Compound	Space group	System	lab value	Theory	Remark	Result
Hf<sub>2</sub>ZrSeS<sub>5</sub>	-	two-dimensional crystal	-	r2SCAN	doubtful: it includes the strain energy of another functional's geometry	formation energy -1.8 eV/atom
Co<sub>2</sub>FeSi	Fm-3m, cubic	-	ordered moment = 2.6 μB (L2_1 full Heusler, for Fe, 300 K, XMCD at L2)	PBEsol	-	maximum local spin moment 2.698 μ_B